First-principles data

| compound | symmetry | method | result | lab value |
|---|---|---|---|---|
| hexagonal lutetium nickel carbide Lu3Ni11C4 | P6/mmm | PBE | lattice constant a 4.950 Å; lattice constant c 9.677 Å | - |
| monoclinic sodium manganese fluoride NaMnF4 | P21/c | r2SCAN | largest spin moment on one atom 3.764 μB | ordered moment 3.52 μB (for Mn, at a low temperature, by neutron diffraction, on a powder) |